DFT results

Calculations on NaLiHfWO6 [R3] with PET-OMat-S (machine-learned potential) yield a Voigt–Reuss–Hill shear modulus of 78.03 GPa, a Young's modulus (Voigt–Reuss–Hill average) of 189.2 GPa, an elastic stiffness coefficient c11 of 210.9 GPa, an elastic stiffness coefficient c12 of 38.86 GPa, an elastic stiffness coefficient c13 of 69.19 GPa and an elastic stiffness coefficient c33 of 214.1 GPa.

With GGA-PBE, we obtain for γ′-Cu3Al a DOS within ~0.4 eV of EF of 0.317 states/eV per atom.

With GGA-PBEsol, we obtain for the B2 RuSi(110) surface (6.2 Å slab) an average nearest-neighbor distance of 2.484 Å, a geometric slab thickness excluding atomic radii of 4.160 Å and a minimum interatomic distance of 2.445 Å.

With PET-OMat-S (machine-learned potential), we obtain for rock-salt YSb a mean atomic volume of 30 Å3/atom. As measured, YSb (Fm-3m) has a volume of 29.28 Å³/atom (diffraction).

With GGA-PBE, we obtain for the rhombohedral Ga2NP(11-20) surface [#160] (3.6 Å slab) an ionization potential of 5.7 eV.

Calculations on the B2 CoFe(110) surface (5.9 Å slab) with GGA-PBEsol yield a work function of 5.0 eV.

Calculations on rhombohedral Ta2Nb2C3 [#160] with PET-OMAD-S (machine-learned potential) yield a formation energy of -0.6 eV atom⁻¹.

Calculations on the rhombohedral Na2Li4InSb(10-10) surface [#166] (4.2 Å slab) with GGA-PBEsol yield a surface formation energy of 0.5 J m-2.

Calculations on P substituting for C in rock-salt HfC [Fm-3m] (1 in 16) with r2SCAN+rVV10 yield a DOS within ~0.4 eV of EF of 0.131 states/eV per atom.

With r2SCAN+D3(BJ), we obtain for monoclinic Bi2Sb2Se3Te3 [#12] a formation energy of -0.3 eV atom⁻¹.

With r2SCAN meta-GGA, we obtain for a neutral aluminum vacancy (site 1 of 2) in rhombohedral Sc2InAl2N5 [#160] (40-site supercell) (remark: doubtful: the moment doesn't fit the electron count, so bands are partly filled on this k-mesh) a calculated width of the largest electronic gap close to EF of 1.205 eV and a calculated E_LUMO − E_HOMO of 0.000 eV.

Calculations on a neutral indium vacancy (site 2 of 2) in trigonal In2AlP3 [#156] (24-site supercell) with GGA-PBEsol yield a calculated width of the largest electronic gap close to EF of 1.085 eV and a calculated E_LUMO − E_HOMO of 0.000 eV.

Calculations on the (100) surface of TiMoN [I-4m2] (6.3 Å film) with GGA-PBEsol yield a surface formation energy of 2.1 J m-2.

Calculations on rhombohedral HfTiNO [#160] with MACE-MPA-0 (machine-learned potential) yield a formation energy of -2.2 eV atom⁻¹.

Calculations on CrMoN2 [P3m1] with GGA-PBEsol yield a DOS within ~0.4 eV of EF of 0.557 states/eV per atom.

Calculations on the (010) surface of orthorhombic CaCl2 [Pnnm] (12.8 Å film) with HSE06@PBE yield an electron affinity (EA) of 2.1 eV.

Calculations on a neutral Ti vacancy (site 1 of 3) in ZrTiN2 [Amm2] (24-atom cell) with r2SCAN meta-GGA yield an average outward movement of the atoms coordinating the defect site of 0.112 Å and a maximum displacement of a host atom from its unrelaxed position of 0.138 Å.

Calculations on CuAu-ordered Ga2AsP [P-4m2] with HSE06@PBE yield a calculated band gap Eg of 1.6 eV. In experiments on GaP0.5As0.5 (alloy, F-43m), the band gap is 2.05 eV.

With PET-OMAD-S (machine-learned potential), we obtain for Pt a K0 of 264 GPa. In the lab, it shows a bulk modulus of 273 GPa (300 K, Vinet fit, IXS).

Calculations on a substitutional fluorine impurity at the hydrogen site (next to 2 Ga, 2 H and 1 Zr) in monoclinic ZrGaH3 [#15] (substitution level 1/18) with GGA-PBE (remark: doubtful: it includes the strain energy of another functional's geometry) yield a ΔE_sub of -3.1 eV.

Calculations on the alpha-cristobalite SiO2(001) surface (5.3 Å slab) with HSE06 hybrid DFT yield an electron affinity (EA) of 4.2 eV. Experimentally, SiO2 (amorphous) has an electron affinity of 0.9 eV (300 K, approximate).

Calculations on monoclinic TaNbO3 [#8] with PET-MAD-S 1.6 (machine-learned potential) yield a K0 of 190 GPa.

Calculations on rhombohedral VTaC2 [#166] with GGA-PBEsol yield a lattice constant a of 3.055 Å, a lattice constant c of 14.77 Å, a density ρ of 10.68 g/cm3, an average nearest-neighbor distance of 2.134 Å and a minimum interatomic distance of 2.116 Å.

With r2SCAN meta-GGA, we obtain for the (10-10) surface of In6PSb5 [P-3m1] (7.3 Å film) (remark: doubtful: it includes the strain energy of another functional's geometry) a surface formation energy of 0.4 J m-2.